Computed values

With PBE, we obtain for rhombohedral InGa3O6 (space group R3) (uniaxial [0001] strain of +2.4%, laterally clamped) a lowest optical phonon at the zone centre (negative if imaginary) of 122.7 cm⁻¹.
Calculations on rhombohedral Al5P2As3 (space group R3m) with GFN1-xTB (tight binding) yield a lowest optical phonon at the zone centre (negative if imaginary) of 41.09 cm⁻¹.
With LDA, we obtain for orthorhombic LiSi2N3 (space group Cmc21) ([100], [001] shear strain component = +2.25%) a lowest optical phonon at the zone centre (negative if imaginary) of 256.0 cm⁻¹, a mean electronic relative permittivity of 4.300 and a long-wavelength refractive index (mean over directions) of 2.074.
With PBE+D3(BJ), we obtain for trigonal PtS2 (space group P-3m1) (+1% [1-100] uniaxial strain) a lowest optical phonon at the zone centre (negative if imaginary) of 291.8 cm⁻¹.
With PBE, we obtain for cubic BaB6 (space group Pm-3m) a lowest optical phonon at the zone centre (negative if imaginary) of 179.2 cm⁻¹.
With PET-OMat-S (machine-learned potential), we obtain for trigonal InGaN2 (space group P3m1) ((10-10)-plane biaxial strain: +1%) a lowest optical phonon at the zone centre (negative if imaginary) of 109.2 cm⁻¹.
Calculations on 1T-TaS2 (space group P-3m1) with PBE+D3(BJ) yield a lowest optical phonon at the zone centre (negative if imaginary) of 226.7 cm⁻¹.
Calculations on orthorhombic GaAlNSb (space group Pmm2) with PBEsol yield a lowest optical phonon at the zone centre (negative if imaginary) of 99.57 cm⁻¹.
With PBEsol, we obtain for tetragonal PbTiO3 (space group P4mm) (-0.8% biaxial strain in the (001) plane) a lowest optical phonon at the zone centre (negative if imaginary) of 96.65 cm⁻¹, a mean electronic relative permittivity of 6.979, a long-wavelength refractive index (mean over directions) of 2.642 and a birefringence (extraordinary less ordinary index) of -0.109. Experimentally, unstrained PbTiO3 (P4mm) has an electronic permittivity of 6.25 and a refractive index of 2.668 (ceramic, at 633 nm, 300 K, ellipsometry).
Calculations on trigonal AlCu2InO4 (space group P-3m1) with PBE yield a lowest optical phonon at the zone centre (negative if imaginary) of 51.96 cm⁻¹.
With PBE, we obtain for cubic Cu2Te (at a pressure of 9 GPa) a lowest optical phonon at the zone centre (negative if imaginary) of 125.0 cm⁻¹.
Calculations on monoclinic NaCrP2S7 (space group C2) with PBE yield a lowest optical phonon at the zone centre (negative if imaginary) of 29.42 cm⁻¹.